Calculations on In3GaSe4 in R3m, rhombohedral ((0001) biaxial strain, ε_∥ = +3%, ε_⊥ = 0) with GW (G₀W₀@r2SCAN) yield a theoretical VBM–CBM gap of 0.8 eV.
With PBE0, we obtain for ZnAl2SnO6 in P-3m1 (+2.4% biaxial strain in the (0001) plane) a theoretical VBM–CBM gap of 1.1 eV.
Calculations on LuWO4 in P2/c, monoclinic (under 15 GPa) with HSEsol (remark: doubtful: the run may have ended in a false, metastable or unconverged electronic or spin state) yield a theoretical VBM–CBM gap of 0.0 eV.
Calculations on WMoS4 in P-6m2, hexagonal (+3% isotropic strain within the (0001) plane) with GFN1-xTB (tight binding) (remark: doubtful: it relaxed to a cell whose proportions differ from the given one's by over 8%) yield a theoretical VBM–CBM gap of 0.4 eV. Measurements on unstrained WMoS4 (alloy, P63/mmc) find a band gap of 1.4 eV (photoluminescence at ambient conditions).